crystal; symmetry; case; expt.; method; remark; result
SnCdPbS3; P3m1; +1.5% biaxial strain parallel to (0001); -; PBEsol; -; wavenumber of the lowest-lying optical phonon at the Brillouin zone centre (negative if imaginary) 53.23 cm^-1
Co3CaB2; P6/mmm; -; -; SevenNet-l3i5 (machine-learned potential); -; ΔHf -0.35 eV/atom
InN; -; ε_[1-100] = -1.5%, uniaxial; unstrained InN (P63mc): volume 15.39 Å³/atom (diffraction); PBEsol+D3; -; atomic volume 15.6 Å^3/atom
ZrW3Se7Te; P3m1; -; -; rVV10; -; wavenumber of the lowest-lying optical phonon at the Brillouin zone centre (negative if imaginary) 12.62 cm^-1
RbK3Ge2As4; Cm; ε_[100] = -2%, uniaxial; -; r2SCAN; -; "lattice parameter a 14.96 Å; lattice parameter b 6.584 Å; unit cell dimension c 7.117 Å; density 3.433 g cm⁻³; average nearest-neighbor distance 2.841 Å; d_min(Rb–first shell) 3.457 Å"
fergusonite TaLuO4; C2/c; ε_[001] = -1%, uniaxial; unstrained TaLuO4 (P2/c): volume 11.92 Å³/atom (diffraction); PBEsol; -; atomic volume 11.7 Å^3/atom
InLiK2Br2Cl4; P1; -; -; MACE-MPA-0 (machine-learned potential); -; bulk modulus 9 GPa
CoB; Cmcm; -; -; PBEsol; -; "dimensionless electron–phonon coupling λel-ph 0.187; electron mean free path at 300 K 12.32 nm"
cubic SnNb3; -; ε_[001] = +1.6%, uniaxial; unstrained SnNb3 (A15, Pm-3n): band gap 0 eV (a metal, no gap); PBEsol; -; calculated band gap 0.00 eV
LT-Mo2ZrO8; -; +1.6% biaxial strain parallel to (001); -; PBEsol; without LO-TO splitting; top zone-centre optical mode 998 cm^-1
MoV2Nb; F-43m; -; -; BLYP; -; "density of states N(E) averaged over approximately EF ± 0.2 eV 1.446 states/eV per atom; Fermi-surface average of vF 3.988 10⁵ m/s"
Au4Ti; I4/mmm; -; -; HSE06; doubtful: it relaxed to a cell whose proportions differ from the given one's by over 8%; calculated band gap 0.00 eV
MgSiF6; Fm-3m; -; -; SCAN+rVV10; -; calculated band gap 8.49 eV
alpha-N; Pa-3; pressure: 1.5 GPa; -; rVV10; -; atomic volume 16.5 Å^3/atom
NiCoLaP2; I-4m2; -; -; PET-OMat-S (machine-learned potential); -; "VRH shear modulus G 41.53 GPa; E_Hill 110.6 GPa; second-order elastic constant C11 210.5 GPa; second-order elastic constant C12 58.31 GPa; second-order elastic constant C13 90.85 GPa; second-order elastic constant C33 113.3 GPa"
In3Pd2TiZr2; Amm2; -; -; PBEsol+DMFT; -; "long-time d-shell moment in the paramagnet (maximum over sites) 0.498 Bohr magnetons; max. instantaneous d moment 1.709 Bohr magnetons; quasiparticle mass enhancement 1/Z 1.225"
VSe2; P63mc; -; -; PBEsol; doubtful: it includes the strain energy of another functional's geometry; ΔHf -0.67 eV/atom
Lu2Te3; P2_1/m; -; -; SevenNet-0 (machine-learned potential); -; atomic volume 34.1 Å^3/atom
RhTa; Cmcm; -; -; PET-MAD-S 1.6 (machine-learned potential); -; "VRH shear modulus G 55.10 GPa; E_Hill 152.9 GPa; structural energy difference relative to the P4/mmm form -40.12 meV per atom; Poisson's ratio from the Hill-averaged bulk and shear moduli 0.387; longitudinal sound speed in the polycrystalline material 4.498 km/s; polycrystalline transverse sound velocity 1.930 km/s"
RhIn2; Fm-3m; on the lattice of AuIn2; -; r2SCAN; without LO-TO splitting; top zone-centre optical mode 113 cm^-1
Ga2In2Sb3As; P3m1; +3% biaxial strain parallel to (0001); -; HSE06; -; atomic volume 31.9 Å^3/atom
BiTaK2O6; Fm-3m; -; -; PBEsol; -; ΔHf -1.93 eV/atom
Fe6Ta3ZrHf2; Cmmm; -; -; r2SCAN; -; ΔHf -0.07 eV/atom
Ni3Nb2Mg; P4/mmm; +0.8% biaxial strain parallel to (001); -; HSE06; without LO-TO splitting; top zone-centre optical mode 281 cm^-1
CdTaHf; P4/nmm; -; -; r2SCAN; -; "density of states N(E) averaged over approximately EF ± 0.2 eV 0.638 states/eV per atom; direction-averaged Drude plasma frequency 3.901 eV; basal-plane Drude plasma energy ħω_p 4.431 eV; Drude plasma energy ħω_p along the c axis 2.529 eV; directionally averaged resistivity–mean free path product 15.33 10⁻¹⁶ Ω m²; in-plane ρλ product 11.81 10⁻¹⁶ Ω m²"
CuWHf2; P4/mmm; -; -; vdW-DF-C09; -; ΔHf -0.04 eV/atom
InAuBa; P-6m2; -; -; PBEsol; -; "second-order elastic constant C13 30.62 GPa; second-order elastic constant C33 37.06 GPa; second-order elastic constant C44 16.86 GPa; direction-averaged Drude plasma frequency 4.612 eV; basal-plane Drude plasma energy ħω_p 4.768 eV; Drude plasma energy ħω_p along the c axis 4.285 eV"
AlIn2Lu; P4/mmm; -; -; HSE06; -; wavenumber of the lowest-lying optical phonon at the Brillouin zone centre (negative if imaginary) 91.61 cm^-1
Ga2O3; Pnma; in the unit cell of Sc2O3; unstrained Ga2O3 (β, C2/m): smallest direct gap 4.9 eV (ARPES); HSE06; doubtful: the cells may differ in a second way, such as a distortion that only some of them made, so their differences needn't come from the stated change; calculated direct band gap 2.706 eV
Pd2YZn; P4/mmm; -; -; LDA; -; "density of states N(E) averaged over approximately EF ± 0.2 eV 0.399 states/eV per atom; Fermi-surface average of vF 5.984 10⁵ m/s"
In2PSb; R3m; -; -; PBEsol; -; "density of states N(E) averaged over approximately EF ± 0.2 eV 0.053 states/eV per atom; VRH shear modulus G 23.73 GPa; E_Hill 61.72 GPa; second-order elastic constant C11 86.19 GPa; second-order elastic constant C12 35.52 GPa; second-order elastic constant C13 30.42 GPa"
Ta2CSi; Pmn21; -; -; r2SCAN; -; room-temperature resistivity 37.2 uOhm cm